DFT results

1. orthorhombic AlCuGa in Fmmm: DFT (LDA) ΔE_f -0.12 eV per atom
2. GaN, (0001)-plane biaxial strain: +2%: GW (G0W0@PBEsol) calculated lowest direct bandgap 2.826 eV; vs experimental value: unstrained GaN (2H, P63mc): band gap = 3.4 eV
3. rhombohedral CuOSSb in R3m: PBE+U+D3 directionally averaged hole effective mass (harmonic mean) 0.555 m_e
4. layered perovskite Li2O7SrTa2 in I4/mmm, (001)-plane biaxial strain: +2.4%: HSE03 calculated lowest direct bandgap 3.774 eV; vs experimental value: Li2O7SrTa2 (Cmcm): optical gap = 3.9 eV (roughly, at an unstated temperature, by diffuse reflectance, on a powder)
5. Te in C2/m: PW91 V/N 33.0 Å³ per atom; vs experimental value: Te (P3121): volume = 33.99 Å³/atom (diffraction)
6. CaFeSi2O6 in C2/c: PBEsol+U magnetic moment 0.40 μB/atom
7. tetragonal Ag2Cr9CuO16 in P-4m2: DFT-r2SCAN largest single-site spin moment (m_max) 3.100 μ_B
8. Ca2AsH in P-6m2, at 6 GPa: DFT-PBEsol calculated lowest direct bandgap 1.692 eV
9. orthorhombic Sb2Se3 in Pnma, (100)-plane biaxial strain: -0.75%: PBE+D3(BJ) maximum first-shell bond length around selenium 2.782 Å, strain perpendicular to the (100) plane 0.734 %
10. trigonal GaIn2N3 in P3m1: DFT-r2SCAN calculated band gap E_g 0.37 eV
11. cubic Co4LaSi12 in Im-3: DFT-PBE V/N 15.7 Å³ per atom
12. orthorhombic S6SeZn7 in Imm2, (001)-plane biaxial strain: -1%: Stillinger-Weber (force field) E(ε) − E(0) 1.406 meV per atom, mean in-plane stress σ_∥ (positive = tensile) -1.134 GPa
13. NaLaTi2O6 in Amm2, +2.4% biaxial strain in the (010) plane: DFT-PBEsol lattice parameter along the a axis 7.980 Å, unit-cell parameter b 5.361 Å, length of lattice vector c 5.577 Å, calculated density 4.923 g/cm³, mean nearest-neighbor separation 2.049 Å, shortest Na–neighbor distance in the first coordination shell 2.577 Å
14. sulvanite Cu3NbS4 in P-43m: MACE-MPA-0+D3(BJ) (machine-learned potential) V/N 19.9 Å³ per atom; vs experimental value: volume = 20.80 Å³/atom (294 K, diffraction)
15. cubic ClO4Rb in F-43m: GW (G0W0@PBE) calculated lowest direct bandgap 8.431 eV
16. tetragonal BiIn2Sb in P4mm, (001)-plane biaxial strain: +2.25%: PBE+D3(BJ) V/N 28.8 Å³ per atom
17. rhodochrosite (MnCO3) in R-3c: DFT-PBEsol calculated lowest direct bandgap 2.107 eV
18. ZrSiGe2 in P3m1: DFT-PBE average DOS within approximately ±0.2 eV of the Fermi level 0.567 states/eV per atom
19. orthorhombic CN3Nb4 in Pmm2, pressurized to 3 GPa: DFT-PBE maximum first-shell bond length around niobium 2.255 Å, change in cell volume -0.979 %
20. MnCoPt2 in Pmmm: DFT (LDA) (remark: doubtful: it includes the strain energy of another functional's geometry) ΔE_f -0.14 eV per atom
21. rhombohedral Ni9TiV2 in R-3m: DFT-PBE magnetic moment 0.04 μB/atom
22. Al2PAs in R3m, +3% uniaxial strain along [0001]: PET-MAD-S 1.6+D3(BJ) (machine-learned potential) E(ε) − E(0) 8.035 meV per atom, longitudinal stress in uniaxial tension (+) or compression (−) 4.025 GPa
23. AsSSbTe2, ultrathin sheet, both in-plane lattice constants changed by +1.6%: DFT (LDA) E(ε) − E(0) 4.172 meV per atom, average in-plane stress σ_2D (+ tensile, − compressive) 1.507 N/m
24. GaSb: DFT-PBE V/N 30.0 Å³ per atom
25. tetragonal ordered CdS0.5Se0.5 in P4/mmm: DFT-PBEsol V/N 21.3 Å³ per atom
26. monoclinic CoNiRu in P2_1/m, (100)-plane biaxial strain: +1%: DFT-PBE average DOS within approximately ±0.2 eV of the Fermi level 1.445 states/eV per atom, electron spin polarization in an energy window around E_F -16.60 %, largest single-site spin moment (m_max) 1.134 μ_B
27. monoclinic AgAl3Cu2 in P2/m, shear strain of +1.5% between the [100] and [010] directions: DFT-r2SCAN average DOS within approximately ±0.2 eV of the Fermi level 0.292 states/eV per atom, E(ε) − E(0) 0.365 meV per atom, shearing stress 0.538 GPa
28. wurtzite AlAs: DFT-PBEsol bulk modulus 72 GPa; vs experimental value: AlAs (zincblende, F-43m): bulk modulus = 77 GPa
29. rutile O2Sn in P4_2/mnm, (001)-plane biaxial strain: +1.6%: GLLB-SC calculated lowest direct bandgap 2.841 eV; vs experimental value: O2Sn (P42/mnm): band gap = 3.5 eV (n-type electrode)
30. ScAlN2 in P4/mmm, at 6 GPa: SevenNet-0 (machine-learned potential) V/N 9.9 Å³ per atom
31. orthorhombic Ag2Al4PdZn in Amm2, (010)-plane biaxial strain: +1.6%: DFT-PBEsol maximum first-shell bond length around silver 2.982 Å, strain perpendicular to the (010) plane -1.846 %
32. monoclinic Cl2CoH4O2 in C2/m: DFT-r2SCAN (remark: doubtful) lattice parameter along the a axis 7.403 Å, length of lattice vector c 3.522 Å; vs experimental value: a = 7.28, b = 8.552, c = 3.573 Å (298 K, X-ray powder diffraction, on the paper's own axes)